Calculated properties

GaAgMg₂Te₃Se [P1, No. 1] by PBEsol -> relative energy vs. the Cm ordering with 67% heteroatomic pairs 5.691 meV/atom
FeB₂ [P6/mmm, No. 191] by PBEsol -> crystallographic density D_x 6.080 g/cm^3, mean NN distance 1.900 Å, lattice parameter a 3.034 Å, c-axis length 2.655 Å, mean Fe-site bond distance (CN = 12) 2.198 Å; vs expt.: a = 3.045, c = 3.035 Å (diffraction)